DFT results

[MACE-MPA-0 (machine-learned potential)] SrMgIrO6 (P312): bulk modulus = 77 GPa
[r2SCAN] Hf5ZrFeAs2 (Amm2): bulk modulus = 142 GPa
[r2SCAN] Pb3STeSe (C2/m): bulk modulus = 49 GPa
[r2SCAN] YPt2Ni3 (P6/mmm): bulk modulus = 175 GPa
[PET-MAD-S 1.6 (machine-learned potential)] Ba5AuAg4 (P4/mmm): bulk modulus = 32 GPa
[PBEsol] Zr6C2N3O (C2/m): bulk modulus = 244 GPa
[PBEsol] Si4Sn3Ge (P-43m): bulk modulus = 65 GPa
[SevenNet-0 (machine-learned potential)] NbV2C2 (R-3m): bulk modulus = 230 GPa
[PET-MAD-S 1.6+D3(BJ) (machine-learned potential)] Sb4SeTe5 (R3m): bulk modulus = 34 GPa
[PET-OMat-S (machine-learned potential)] Fe6AlGaSi4 (P6/mmm): bulk modulus = 173 GPa
[PBEsol] Ta2TiSiC4 (P3m1): bulk modulus = 201 GPa
[r2SCAN] chalcopyrite zinc silicon diphosphide: bulk modulus = 94 GPa; vs lab value: bulk modulus 97.5 GPa (powder)
[PBEsol] Ti4Mn4Co4SnGe3 (P-43m): bulk modulus = 216 GPa
[SevenNet-0 (machine-learned potential)] HgZnSeTe (P3m1): bulk modulus = 41 GPa
[HSE06] Mg3Ta2TiOs6 (Cmmm): bulk modulus = 210 GPa
[PET-OMat-S (machine-learned potential)] VNi3 (Pmmn): bulk modulus = 204 GPa
[r2SCAN] WMo2Al (P42/mmc): bulk modulus = 247 GPa
[PBEsol] Ru4Co9Cu (P3m1): bulk modulus = 261 GPa
[PBEsol] Y2MnAsO8 (I-4m2): bulk modulus = 135 GPa
[EAM (force field)] CoNi3Al3 (Imm2) (remark: doubtful: it relaxed to a cell whose proportions differ from the given one's by over 8%): bulk modulus = 76 GPa
[r2SCAN] MgLu2Ni9 (R3m): bulk modulus = 155 GPa
[PET-OMat-S (machine-learned potential)] CaAg2SnGe (Cmcm): bulk modulus = 55 GPa
[PET-OMAD-S (machine-learned potential)] Pd8GaGe2 (Immm): bulk modulus = 167 GPa
[PBEsol] Rb3Lu2ScPo6 (C2/m) (remark: doubtful: it relaxed to a cell whose proportions differ from the given one's by over 8%): bulk modulus = 28 GPa